Simulation summary

BiY2S2 [I4/mmm]
functional: HSE06 hybrid DFT
remark: doubtful: the cell is unstable against strain in DFT
c11: 50.48 GPa
c12: 57.59 GPa
c13: 18.48 GPa
c33: 51.26 GPa
c44: -10.86 GPa

TiMnTe4 [C2/m], +1.6% biaxial strain in the (100) plane
functional: r2SCAN+rVV10
density of states N(E) averaged over approximately EF ± 0.2 eV: 0.402 states/eV per atom
spin polarization P close to the Fermi level: 54.60 %
maximum atom-resolved spin moment: 3.725 Bohr magnetons
elastic strain energy: 2.555 meV atom⁻¹
average in-plane stress (tensile positive): 0.993 GPa

AgPd2Cr [P4/mmm], at 8 GPa
functional: PBEsol+SOC
total magnetic moment per atom: 0.83 Bohr magnetons per atom

WTiRb2N4 [I-4]
functional: GGA-PBEsol
conduction-band effective mass: 0.58 m_e

AlNi2Li [P4/mmm]
functional: HSE06 hybrid DFT
density of states N(E) averaged over approximately EF ± 0.2 eV: 0.375 states/eV per atom
mean Fermi speed: 5.879 10⁵ m/s

ordered Sc0.25Ga0.25In0.25Al0.25N [Pm]
functional: GGA-PBEsol
compression modulus: 165 GPa

A15 NiV3, uniaxial [111] strain of -1%
functional: GGA-PBEsol
density of states N(E) averaged over approximately EF ± 0.2 eV: 1.468 states/eV per atom
elastic strain energy: 0.886 meV atom⁻¹
uniaxial stress (tension positive): -2.228 GPa

HfGe2 [Cmcm]
functional: WC
density of states N(E) averaged over approximately EF ± 0.2 eV: 0.285 states/eV per atom

Ti3O [R32], at 4 GPa
functional: GGA-PBEsol
volume: 12.9 Å³ per atom
measured: Ti3O (P-31c) at ambient pressure: volume 13.72 Å³/atom (diffraction)

Cr3Sn [Pm-3n]
functional: r2SCAN+rVV10
density of states N(E) averaged over approximately EF ± 0.2 eV: 0.881 states/eV per atom

ordered NiS0.5Se0.5 [P-4m2]
functional: GGA-PBEsol
volume: 16.7 Å³ per atom

MnK2Cl4Br2 [I4/mmm], uniaxial [001] strain of -1.2%
functional: GGA-PBEsol
total magnetic moment per atom: 0.33 Bohr magnetons per atom

CuAgNiCo [Pmm2], uniaxial [001] strain of +0.5%
functional: GGA-PBEsol
total magnetic moment per atom: 0.50 Bohr magnetons per atom

SnP [P-3m1]
functional: rev-vdW-DF2
volume: 25.3 Å³ per atom

ilmenite TiNiO3 [R-3], uniaxial [0001] strain of +2%
functional: mBJ
total magnetic moment per atom: 0.40 Bohr magnetons per atom
measured: unstrained TiNiO3 (R-3): saturation moment per atom 0.446 μB (in a saturating field, 1.5 K, pulsed-field magnetisation)

GaVF3 [Pm-3m]
functional: GGA-PBEsol
maximum atom-resolved spin moment: 2.238 Bohr magnetons

KRbSn2O3 [R-3m]
functional: HSE06 hybrid DFT
volume: 22.6 Å³ per atom

C4H7I2NS2 [Cc]
functional: r2SCAN meta-GGA
remark: doubtful
conduction-band effective mass: 8.89 m_e

NiV [P4/mmm]
functional: HISS
θD^el: 504.8 K

HgLi2GeS3Se [P1], P1-type order, 67% pairs of dissimilar atoms
functional: revM06
theoretical Eg: 4.56 eV

TlKIn2O2 [Cm], at 6 GPa
functional: HSE06 hybrid DFT
theoretical Eg: 0.00 eV

ordered In0.5Al0.5P [P-4m2], at 2 GPa
functional: r2SCAN meta-GGA
volume: 22.4 Å³ per atom

ZrCdSi2O7 [C2]
functional: evGW0@PBEsol
theoretical Eg: 6.02 eV

Fe16RuCo [C2/m]
functional: HSE12s
density of states N(E) averaged over approximately EF ± 0.4 eV: 0.516 states/eV per atom

Pd2Cr [P2_1/m], biaxially strained by -1.2% in the (001) plane
functional: GGA-PBEsol
a: 3.715 Å
cell parameter along the b axis: 3.860 Å
c-axis lattice parameter: 6.102 Å
volumetric mass density: 10.54 g/cm3
mean distance to the closest neighbouring atom: 2.647 Å
shortest Pd–neighbor distance in the first coordination shell: 2.646 Å

Mg4La2AuAg [Amm2], +3.6% biaxial strain in the (010) plane
functional: r2SCAN meta-GGA
density of states N(E) averaged over approximately EF ± 0.4 eV: 0.656 states/eV per atom
elastic strain energy: 9.052 meV atom⁻¹
average in-plane stress (tensile positive): 1.425 GPa

Zn4RhSc5 [P4/mmm]
functional: r2SCAN meta-GGA
formation energy: -0.55 eV atom⁻¹

Ga2Co4Fe3 [P-3m1]
functional: r2SCAN meta-GGA
total magnetic moment per atom: 1.51 Bohr magnetons per atom

PbSnAg2Te4 [Fmm2]
functional: HSE06 hybrid DFT
theoretical Eg: 0.67 eV

MnCd2O3 [P-3m1]
functional: r2SCAN meta-GGA
volumetric mass density: 7.311 g/cm3
mean distance to the closest neighbouring atom: 2.289 Å
a: 3.269 Å
c-axis lattice parameter: 8.045 Å
mean bond length between the Cd site and its 6 nearest neighbours: 2.360 Å

C10H4F3NO2S [P2_1/c], at 4 GPa
functional: DFT-LDA
theoretical direct band gap: 2.534 eV

C10H12Sb2O4 [P-1]
functional: r2SCAN+D3(BJ)
formation energy: -0.20 eV atom⁻¹